According to SevenNet-l3i5 (machine-learned potential), GeHfO$_{4}$ (C222$_{1}$) has an average volume per atom of 25.6 Å3/atom. When GeHfO4 (I41/a) is measured, the volume is 10.34 Å³/atom (diffraction).
According to TM, HfSi (hafnium silicide) (Fm$\bar{3}$m) has a calculated E$_{gap}$ of 0.00 eV.
At the GGA-PBEsol level, ZrPdNiSn intermetallic (F$\bar{4}$3m) shows a lowest zone-center optical phonon frequency (negative if imaginary) of 83.51 cm-1.
At the r²SCAN+SOC level, Co$_{2}$FeSi (cobalt iron silicide) (Fm$\bar{3}$m) (-3.6% uniaxial strain along [001]) shows a magnetic moment per atom of 1.49 μB/atom. In the lab, unstrained Co2FeSi (Fm-3m) shows a saturation moment per atom of 1.48 μB (1.8 K, SQUID magnetometry).
According to r²SCAN, Ti$_{5}$Pb intermetallic (Cmmm) has a ΔE$_{f}$ of -0.09 eV/atom.
At the SOGGA level, TiV2TaC4 (Pmm2) shows a ΔE$_{f}$ of -0.65 eV/atom.
According to HLE17, InGaAl4P6 (P3m1) has a hole eff. mass (directional harmonic avg.) of 0.451 m₀.
According to PET-OMAD-S (machine-learned potential), Zn$_{3}$Cd$_{3}$S$_{2}$Te$_{4}$ (Cm) (+1.5% biaxial strain in the (001) plane, other dimensions held) has a lowest zone-center optical phonon frequency (negative if imaginary) of 24.86 cm-1.
According to HSEsol, SrSO$_{4}$ (I4$_{1}$/amd) has a calculated E$_{gap}$ of 7.54 eV.
At the rVV10 level, TiCl$_{3}$ (titanium chloride) (R$\bar{3}$) (at 3 GPa) (remark: without LO-TO splitting) shows an ω$_{max}$(Γ) of 368 cm-1.
According to HSEsol, Ta2WNi (P4/mmm) has a lowest zone-center optical phonon frequency (negative if imaginary) of 85.97 cm-1.
According to optB86b-vdW, Hf$_{3}$ScO$_{2}$S$_{2}$ (P3m1) (on the lattice of ScHf3C2S2) has a density of states N(E) averaged over approximately E$_{F}$ ± 0.2 eV of 0.771 states/eV per atom.